First-principles data

InAlGa2P2Sb2 (space group P1); PBEsol+D3(BJ) (remark: doubtful: it includes the strain energy of another functional's geometry); heat of formation -0.16 eV per atom
HfSn₂S₄Se₂ (space group C2/m, #12), 2D sheet, 3 layers; HSE12s; E_vac − E_VBM 6.72 eV
Zr₆IrSn₂ (space group P6̄2m, #189), Ga_Sn, 1 in 6; HSE06 hybrid DFT; ΔE_sub 0.29 eV
Cu₆Zn₆In (space group C2/m, #12), In_Cu⁰ (site 2 of 2), 26-atom cell, from the pure elements; r2SCAN meta-GGA (remark: doubtful); ΔEf 1.33 eV
CdZnSeTe (space group Cc), (010) surface, 8.6 Å film; HSE06 hybrid DFT; CBM depth below vacuum 3.60 eV
Ta2O5 (space group Pmmn), Mn substituting for Ta, 25% Mn; AM05; total spin moment per cell 2 Bohr magnetons; maximum local spin moment 1.673 Bohr magnetons
RbSc5Te4Se4 (space group Cm); PET-OMat-S (machine-learned potential); heat of formation -1.47 eV per atom
LiFeSiO4 (space group Pc), Zn substituting for Li, 1 in 4; DFT (PBEsol); total spin moment per cell 19 Bohr magnetons; maximum local spin moment 3.627 Bohr magnetons
Y₈Ge₃PS₄ (space group R3̄m, #166), Yᵢ⁰, 32-atom cell; DFT-LDA; DOS within ~0.4 eV of EF 0.287 states/eV per atom
Sc₂Pd₂Sn (space group R3̄m, #166), (0001) slab, 9.8 Å film; DFT (PBEsol); specific surface energy 1.45 J m-2
Ba₂Ti₂O₅ (space group P4/mmm, #123), Hf_Ti, 1 in 8; HSE06 hybrid DFT; DOS within ~0.4 eV of EF 0.231 states/eV per atom
Ta3Pt4 (space group I4/mmm), (110) surface, 11.9 Å film; r2SCAN meta-GGA; computed bandgap 0.00 eV
Be₂SnSiP₄ (space group I4̄, #82); PET-OMat-S+D3(BJ) (machine-learned potential); G_Hill 58.66 GPa; Hill-averaged Young's modulus 142.8 GPa; c11 142.3 GPa; c12 54.14 GPa; c13 56.60 GPa; c33 138.9 GPa
ZrF₄, 2D sheet; HSE06 hybrid DFT; CBM depth below vacuum 3.52 eV
PdSn4 (space group P4/nbm), (100) surface, 12.9 Å film; rev-vdW-DF2; workfunction 4.28 eV
K₂Cu₂SiC₃ (space group I4mm, #107); r2SCAN meta-GGA; electron effective mass 0.45 m_0
VMoSi (space group P6̄2m, #189); PET-OMat-S (machine-learned potential); cell volume per atom 13.9 A^3/atom
Zn5Se2Te3 (space group Imm2); SevenNet-l3i5 (machine-learned potential); cell volume per atom 27.1 A^3/atom
rock-salt ZrN (space group Fm-3m), (110) surface, 9.7 Å film; HSE06 hybrid DFT; computed bandgap 0.00 eV; vs lab value: bulk ZrN (Fm-3m): band gap 0 eV (a metal, no gap)
AgCu₄ (space group C2/m, #12), (001) slab, 4.1 Å film; DFT (PBEsol); workfunction 4.42 eV
Cu₂InSn (space group Pmmn, #59), (100) slab, 8.1 Å film; DFT-LDA; computed bandgap 0.00 eV
greenockite (CdS), Ca_Cd, 1 in 18; DFT-LDA; computed maximum gap around the Fermi energy 0.993 eV; computed energy gap between occupied and unoccupied states 0.993 eV; vs lab value: undoped CdS (P63mc): band gap 2.4 eV (bulk)
ErAuCu₄ (space group F4̄3m, #216), Y_Er, 1 in 4; DFT (PBEsol); ΔE_sub -0.19 eV
Sc₄Pd₂Al (space group R3̄m, #166), (0001) slab, 7.3 Å film; r2SCAN meta-GGA; specific surface energy 0.99 J m-2
Ru₂PtNiAl₄ (space group P4/mmm, #123), Co_Ni, 1 in 4; HSE06 hybrid DFT (remark: doubtful: it includes the strain energy of another functional's geometry); ΔE_sub 0.32 eV
CaIrAu (space group Imma, #74); PET-OMat-S (machine-learned potential); G_Hill 47.75 GPa; Hill-averaged Young's modulus 125.7 GPa; isotropic Poisson ratio (VRH) 0.316; polycrystalline P-wave velocity 3.826 km/s; vt (polycrystal) 1.985 km/s; Debye temperature ΘD from the average sound velocity 245.3 K
Al₂Si₂P₃Br₃ (space group P31m, #157), 2D sheet, 4 layers; mTASK (remark: doubtful); E_vac − E_VBM 6.52 eV
In₂Ga₃As₃Sb₂ (space group I4̄m2, #119), Ga_In⁰, 30-atom cell, from the pure elements; r2SCAN meta-GGA; ΔEf -0.04 eV
Zr₅Ga₂C₃ (space group C2/m, #12), Ta_Zr (site 1 of 3), 1 in 15; DFT-LDA; DOS within ~0.4 eV of EF 0.345 states/eV per atom
Ca3PdZn8 (space group C2/m), (100) surface, 4.4 Å film; MACE-MPA-0 (machine-learned potential); specific surface energy 0.74 J m-2
HfTi2GeO8 (space group Immm), F substituting for O (next to 1 Hf and 2 Ti), 1 in 32; DFT (PBEsol) (remark: doubtful: the moment doesn't fit the electron count, so bands are partly filled on this k-mesh); total spin moment per cell 0.766 Bohr magnetons; maximum local spin moment 0.137 Bohr magnetons
TiAg2Al, (110) film, about 8 Å thick, with Nb for the outermost Ti; DFT-LDA; computed bandgap 0.00 eV